Simulation summary

compound	space group	case	method	remark	result	expt.
RbCd4P2As	R-3m	-	WC	-	elastic constant C33 64.62 GPa; elastic constant C44 22.61 GPa; Hill-averaged Poisson ratio 0.292	-
rhombohedral InAl4N2P3	R3m	As substitutional on P (site 2 of 3), 16.7% As doping	r2SCAN meta-GGA	-	unit cell dimension a 3.662 Å; unit cell dimension c 45.09 Å; ΔV/V (per-atom volumes) 1.203 %	-
rhombohedral Ag6TeO6	R-3	-	r2SCAN meta-GGA	-	electron effective mass 0.56 m0	-
CuGe2P3	Imm2	(100) surface, 7.6 Å film	SevenNet-l3i5 (machine-learned potential)	-	surface energy σ 0.64 J m⁻²	-
tetragonal MoPtPdNi	P4mm	-	HISS+SOC	-	DOS near EF (about ±0.2 eV) 0.485 states/eV per atom; ⟨vF⟩ 6.314 10⁵ m/s	-
trigonal Na2SnF6	P-31m	neutral F-site vacancy, 27 atoms/cell	MN15-L	-	cell spin magnetic moment 1 μB; highest spin moment of any atom 0.523 μB	-
rhombohedral CdCN2	R-3m	-	HSE06 hybrid DFT	-	V/N 13.3 Å3/atom	volume = 13.10 Å³/atom (diffraction)
Ta3Fe7CoSn	R3m	-	r2SCAN meta-GGA	doubtful: it includes the strain energy of another functional's geometry	energy relative to the composition-weighted average of Ta3Fe8Sn and Ta3Co8Sn in their R3m forms 5.930 meV per atom	-
Y2Ge3N4O3	-	(100) thin film, about 8 Å thick, orientation given in the ordered crystal's axes, with antimony in place of the outermost nitrogen	DFT (PBEsol)	-	electron affinity 3.96 eV	-
rhombohedral Ti3Nb2Al2C3	R-3m	neutral N at an interstitial site, 40 atoms/cell	optB88-vdW	-	DOS near EF (about ±0.4 eV) 0.407 states/eV per atom	-
perovskite NaCoF3 (001)	-	10.7 Å thin film	PBEsol+DMFT	not the ground state	largest paramagnetic-state d-shell local moment at long times 2.935 μB; largest instantaneous d-shell moment m_inst 2.946 μB	-
TiNiSi	P-62m	Ge substituting for Si (next to 3 Ni and 6 Ti), 1 in 9	DFT (PBEsol)	-	DOS near EF (about ±0.4 eV) 0.667 states/eV per atom	-
tetragonal CaPb	P4/mmm	-	MGGAC	-	DOS near EF (about ±0.2 eV) 0.329 states/eV per atom	-
GaAl4NAs4	Cm	Se substituting for As (site 1 of 4), 1 in 20	HSE06 hybrid DFT	doubtful: it includes the strain energy of another functional's geometry	ΔE_sub 0.10 eV	-
trigonal ordered Ba1.5Ca0.5GeO4	P-3m1	Cl substitutional on O (2-fold site), 1 in every 16 substituted	DFT (PBEsol)	-	ΔE_sub 3.55 eV	-
orthorhombic CaNi2P4 (010)	Fddd	11.5 Å thin film	DFT (PBEsol)	-	surface energy σ 1.13 J m⁻²	-
monoclinic ScBiS3 (100)	P2_1/m	12.2 Å thin film	HISS+SOC	-	calculated lowest direct band-gap energy E_dir 1.536 eV	-
triclinic SnO2	P1	N substitutional on O (site 6 of 8), 12.5% N doping	DFT (PBEsol)	-	unit cell dimension a 5.747 Å; b 8.623 Å; unit cell dimension c 8.162 Å; mean distance between the dopant and its 2 nearest neighbours 2.078 Å; ΔV/V (per-atom volumes) 0.686 %	-
trigonal In2GaP2As (10-10)	P-3m1	9.9 Å thin film	AM05	-	DOS near EF (about ±0.2 eV) 0.250 states/eV per atom	-
rhombohedral Pb2TiSnO6	R3	In substitutional on Pb (site 2 of 2), 1 in every 8 substituted	DFT (PBEsol)	doubtful: it relaxed to a cell whose proportions differ from the given one's by over 8%	ΔE_sub 1.01 eV	-
monoclinic Sb2SSeI2	Pm	neutral S antisite on the I site (3-fold site), 24 atoms/cell	HSE06+D3(BJ)	-	calculated largest spacing between adjacent energy levels near the Fermi level 1.388 eV; calculated E_gap (HOMO-LUMO) 0.000 eV	-
L12 Fe3Pt	-	Sb substitutional on Pt, 1 in every 8 substituted	PET-OMat-S (machine-learned potential)	-	ΔE_sub 0.96 eV	-
chalcopyrite AgAlTe2	-	S substitutional on Te, 1 in every 16 substituted	AM05	doubtful: it includes the strain energy of another functional's geometry	ΔE_sub -0.62 eV	-
4H-SiC	P63mc	Ti substituting for Si (site 1 of 2), 6.25% Ti	PBEsol+DMFT	-	largest paramagnetic-state d-shell local moment at long times 0.000 μB; largest instantaneous d-shell moment m_inst 1.419 μB	-
rhombohedral LaYS2 (11-20)	R-3m	7.9 Å thin film	rev-vdW-DF2	doubtful: it includes the strain energy of another functional's geometry	surface energy σ 1.26 J m⁻²	-
trigonal SrIr2P2	P3_2	Fe substitutional on Ir (site 1 of 2), 1 in every 18 substituted	DFT (PBEsol)	-	ΔE_sub 0.55 eV	-
hexagonal ordered W0.25Mo0.75STe	P-6m2	neutral Mo-site vacancy (next to 6 Te), 48-atom host supercell, chemical potentials taken from the elemental phases	DFT-LDA	doubtful: it includes the strain energy of another functional's geometry	formation energy E_f 2.74 eV	-
cubic Ti6Ga2C	Fm-3m	-	DFT (PBEsol)	doubtful: the average over energy may be far from the value at the Fermi level itself, and can even change the other way	near-EF spin polarization -3.01 %	-
cubic ordered Ba0.5Ca0.5Mg0.5Zn0.5	F-43m	neutral Mg antisite on the Ca site, 32 atoms/cell	r2SCAN meta-GGA	-	DOS near EF (about ±0.4 eV) 0.814 states/eV per atom	-
tetragonal Na4BeAlSi4O12Cl	I-4	neutral Si-site vacancy, 46-atom host supercell, chemical potentials taken from the elemental phases	r²SCAN+D3(BJ)	doubtful: it includes the strain energy of another functional's geometry	formation energy E_f 15.93 eV	-
monoclinic In3GaScAlP6	C2	-	MS0	-	E_form -0.49 eV/atom	-
orthorhombic Sc2S2Te (010)	Immm	12.6 Å thin film	HISS	-	electron affinity 3.79 eV	-